{"formula": "Pt3TeO6", "sg": "No. 146", "xc": "PBEsol", "V/N [Å³ per atom]": 13}
{"formula": "Li2InGa2As", "sg": "P3m1", "xc": "PET-OMAD-S (machine-learned potential)", "V/N [Å³ per atom]": 19}
{"formula": "GaAl3As4", "sg": "Amm2", "xc": "r²SCAN+D3(BJ)-ATM", "wavenumber of the lowest-lying optical phonon at the Brillouin zone centre (negative if imaginary) [1/cm]": 69.20, "mean electronic dielectric constant ε∞": 8.903, "directionally averaged long-wavelength refractive index": 2.984, "measured": "Al0.75Ga0.25As (alloy, F-43m): refractive index = 3.027 (film, at 1550 nm, m-line grating coupling)"}
{"formula": "ordered Si0.5Ge2.5P4", "sg": "No. 6", "xc": "PET-MAD-S 1.6 (machine-learned potential)", "remark": "without LO-TO splitting", "highest optical phonon frequency at Γ [1/cm]": 506}
{"formula": "Mo", "sg": "P63/mmc", "xc": "MEAM (force field)", "remark": "doubtful: it relaxed to a cell whose proportions differ from the given one's by over 8%", "structural energy difference ΔE relative to the bcc phase [meV per atom]": 119.9}
{"formula": "BaMgTe2O7", "sg": "Ama2", "case": "+3% uniaxial strain along [100]", "xc": "LAK", "me* [mₑ]": 1.00}
{"formula": "PdCo", "sg": "No. 156", "case": "+2% biaxial strain parallel to (11-20)", "xc": "RPBE", "electronic DOS in a window of about ±0.2 eV centered on the Fermi energy [states/eV per atom]": 1.187, "spin polarization near EF [%]": -65.63, "highest spin moment of any atom [μB]": 2.025, "measured": "unstrained Co0.5Pd0.5 (alloy, Fm-3m): ordered moment = 1.97 μB (for Co, magnetic diffuse neutron scattering)"}
{"formula": "ScAlO3", "sg": "R3c", "xc": "LDA", "lattice parameter a [Å]": 5.025, "c-axis lattice parameter [Å]": 13.02, "calculated density [g/cc]": 4.198, "nearest-neighbor distance averaged over all atoms [Å]": 1.897, "smallest first-neighbour distance of oxygen [Å]": 1.862, "maximum distance from O to its first-shell neighbors [Å]": 2.174, "measured": "ScAlO3 (perovskite, Pnma): density = 4.28 g/cm³"}
{"formula": "NbTi4N5", "sg": "No. 12", "xc": "GFN1-xTB (tight binding)", "V/N [Å³ per atom]": 9}
{"formula": "O3-ScNaO2", "sg": "No. 166", "case": "(0001) in-plane biaxial strain of +3%, no out-of-plane cell relaxation", "xc": "GW (G0W0 from PBEsol)", "calculated Eg [eV]": 6.4}
{"formula": "TiSnSr2O6", "sg": "No. 25", "xc": "PBE0+D3(BJ)", "calculated direct band gap [eV]": 5.176}
{"formula": "NiPtFe", "sg": "No. 156", "case": "+2% biaxial strain parallel to (0001)", "xc": "optB86b-vdW", "magnetic moment per atom [Bohr magnetons per atom]": 1.3}
{"formula": "Ta2NbW3", "sg": "Cmmm", "case": "+2% biaxial strain in the (001) plane, other dimensions held", "xc": "PBEsol", "electronic DOS in a window of about ±0.2 eV centered on the Fermi energy [states/eV per atom]": 0.743, "strain energy Es [meV per atom]": 21.79, "average in-plane stress (σxx + σyy)/2 (tensile > 0) [GPa]": 10.28}
{"formula": "TiZrHf2O8", "sg": "No. 38", "xc": "PBE", "V/N [Å³ per atom]": 11}
{"formula": "MnI2", "sg": "No. 12", "case": "+0.8% axial strain in the [010] direction", "xc": "LDA", "magnetic moment per atom [Bohr magnetons per atom]": 0.0}
{"formula": "Sb", "sg": "Fm-3m", "xc": "PBE", "electronic DOS in a window of about ±0.2 eV centered on the Fermi energy [states/eV per atom]": 0.719, "average electron speed at the Fermi level [10⁵ m/s]": 13.43}
{"formula": "CrInO3", "sg": "No. 161", "case": "(11-20) in-plane biaxial strain of +2%, no out-of-plane cell relaxation", "xc": "PBE", "magnetic moment per atom [Bohr magnetons per atom]": 0.6}
{"formula": "VTi3Si4", "sg": "Pm", "xc": "PBE", "V/N [Å³ per atom]": 14}
{"formula": "SnS2", "case": "free-standing 2D crystal, in-plane strain: +3%, biaxial", "xc": "PBEsol", "remark": "without LO-TO splitting", "highest optical phonon frequency at Γ [1/cm]": 333}
{"formula": "NiPt3Ti4Ge4", "sg": "No. 160", "case": "-1.5% biaxial strain parallel to (0001)", "xc": "mBJ", "hole conductivity effective mass (directional harmonic mean) [mₑ]": 0.806}
{"formula": "4H-ZnS", "xc": "PBE", "enthalpy of formation [eV atom⁻¹]": -0.8, "measured": "ZnS (phase not stated): formation enthalpy = -205.6 kJ/mol (298 K)"}
{"formula": "Rh2Bi", "sg": "Fm-3m", "xc": "PBEsol", "incompressibility [GPa]": 155}
{"formula": "GeSi5N8", "sg": "Pm", "case": "+1.12% shear strain between [001] and [010]", "xc": "GFN1-xTB (tight binding)", "me* [mₑ]": 0.89}
{"formula": "FeMgPbH6", "sg": "No. 216", "case": "at 8 GPa", "xc": "HSEsol", "calculated direct band gap [eV]": 2.205}
{"formula": "NaRbHI", "sg": "No. 99", "case": "uniaxially strained by +2% along [001], zero transverse strain", "xc": "PBE", "wavenumber of the lowest-lying optical phonon at the Brillouin zone centre (negative if imaginary) [1/cm]": 34.80, "mean electronic dielectric constant ε∞": 2.751, "directionally averaged long-wavelength refractive index": 1.659, "birefringence Δn (ne − no)": -0.056}
{"formula": "Sc2Ge2Te5", "sg": "No. 164", "case": "+2% axial strain in the [1-100] direction", "xc": "rev-vdW-DF2", "V/N [Å³ per atom]": 29}
{"formula": "Li4AuInPb2", "sg": "R-3m", "xc": "PET-OMat-S (machine-learned potential)", "V/N [Å³ per atom]": 19}
{"formula": "InAgTe2", "sg": "No. 156", "xc": "PET-OMat-S (machine-learned potential)", "V/N [Å³ per atom]": 35, "measured": "InAgTe2 (I-42d): volume = 33.02 Å³/atom (diffraction)"}
{"formula": "ordered Sn0.5Si0.5C", "sg": "No. 115", "case": "+0.5% biaxial strain parallel to (100)", "xc": "LDA", "strain energy Es [meV per atom]": 0.805, "average in-plane stress (σxx + σyy)/2 (tensile > 0) [GPa]": 2.151}
{"formula": "cubic CsO4Cl", "xc": "HSE06@PBE", "calculated Eg [eV]": 7.2}
{"formula": "PtNi3Ge4", "sg": "Cmmm", "case": "at 2 GPa", "xc": "PBEsol", "V/N [Å³ per atom]": 13}
{"formula": "ordered CdSe0.4Te0.6", "sg": "No. 8", "xc": "r²SCAN", "calculated Eg [eV]": 1.0, "measured": "CdSe0.4Te0.6 (alloy): band gap = 1.32 eV (minimum of gap versus composition)"}